Calculated properties

formula & space group & system & functional & volume [Å³/atom] & measured \\
\hline
B3 HfN & - & +1.2% biaxial strain in the (001) plane & PET-MAD-S 1.6 (machine-learned potential) & 14.8 & unstrained HfN (Fm-3m): volume 11.53 Å³/atom (diffraction) \\
SnCd$_{2}$Te$_{3}$ & I4/mmm, tetragonal & - & DFT-PBE & 29.7 & - \\
ScAlO3 & R3c & +1% uniaxial strain along [1-100] & rigid-ion Morse (force field) & 10.1 & unstrained ScAlO3 (Pnma): volume 9.30 Å³/atom (293 K, diffraction) \\
YNbO$_{4}$ & P$\bar{4}$m2, tetragonal & - & AM05 & 11.3 & YNbO4 (C2/c): volume 12.36 Å³/atom (diffraction) \\
cubic Na$_{3}$Bi & - & - & DFT-PBEsol & 27.4 & - \\
cubic CdS & F$\bar{4}$3m, cubic & - & PET-OMat-S (machine-learned potential) & 26.1 & volume 24.81 Å³/atom (diffraction) \\
WFe & Cmmm, orthorhombic & -1% uniaxial strain along [001] & DFT-PBEsol & 13.3 & - \\
CuCr2O4 & Fd-3m & - & DFT-PBEsol & 10.0 & CuCr2O4 (I41/amd): volume 10.13 Å³/atom (295 K, diffraction) \\
AuCd2CuPb2 & No. 22 & under uniaxial strain of +3% in the [001] direction & DFT-PBE & 23.4 & - \\
β-MnO2 & P42/mnm & - & DFT-PBEsol & 9.0 & volume 9.25 Å³/atom (diffraction) \\
EuCd2P2 & P-3m1 & at 6 GPa & DFT-PBEsol & 20.4 & - \\
YLuSi$_{2}$O$_{7}$ & C2/c, monoclinic & - & MACE-MPA-0 (machine-learned potential) & 13.1 & - \\
ZrMoC$_{2}$ & P4/mmm, tetragonal & -0.75% biaxial strain in the (001) plane & DFT-r2SCAN & 11.4 & - \\
PbCdSeTe & R3m, rhombohedral & -1.2% biaxial strain in the (10-10) plane & DFT-PBE & 28.9 & - \\
ZrW$_{3}$Si$_{4}$ & Cmc2$_{1}$, orthorhombic & - & DFT-PBEsol & 14.8 & - \\
MnFePd$_{3}$Ni$_{3}$ & Amm2, orthorhombic & - & MACE-MPA-0 (machine-learned potential) & 13.3 & - \\
Pt2NCl & P-4m2 & -0.8% biaxial strain in the (001) plane & DFT-PBEsol & 14.9 & - \\
TaNbCN & Pm & +3% uniaxial strain along [100] & DFT-PBEsol & 13.4 & - \\
CoIrSi4 & P4/mmm & - & MACE-MPA-0 (machine-learned potential) & 14.2 & - \\
B2 CoGa & - & -1.5% biaxial strain in the (001) plane & DFT-PBEsol & 11.4 & unstrained CoGa (Pm-3m): volume 11.98 Å³/atom (diffraction) \\
B$_{3}$NPAs & P3m1, trigonal & - & DFT-PBEsol & 10.4 & - \\
Sn3C2Ge & I-4m2 & +0.75% uniaxial strain along [110] & RPBE & 21.4 & - \\
Ti$_{2}$TaVSi$_{4}$ & Pmmm, orthorhombic & +0.75% uniaxial strain along [010] & DFT-r2SCAN & 14.4 & - \\
Ga4 S2 Se1 Te1 & P3m1 & under biaxial strain of -2.4% in the (0001) plane & PBE+D3(BJ) & 23.5 & - \\
CdSnO2 & P4mm & - & r2SCAN+D3(BJ) & 16.7 & - \\
cinnabar-type HgO & - & - & vdW-DF-C09 & 14.4 & HgO (Imm2): volume 16.13 Å³/atom (diffraction) \\
GeSiO4 & Cm & -3% biaxial strain in the (100) plane & DFT-PBE & 18.5 & - \\
Li2In3Sn2Pb & Pmmm & - & PET-MAD-S 1.6 (machine-learned potential) & 24.3 & - \\
Ni3O4 & Fd-3m & at 8 GPa & MACE-MPA-0 (machine-learned potential) & 9.5 & - \\
HfZr$_{2}$Ti$_{2}$N$_{5}$ & R$\bar{3}$m, rhombohedral & - & DFT-PBEsol & 10.7 & - \\
alpha-Ta & - & at 5 GPa & spline MEAM (force field) & 17.9 & Ta (Im-3m) at ambient pressure: volume 18.06 Å³/atom (diffraction) \\
Zn2SSe & Cm & -0.5% biaxial strain in the (100) plane & MACE-MPA-0 (machine-learned potential) & 21.8 & - \\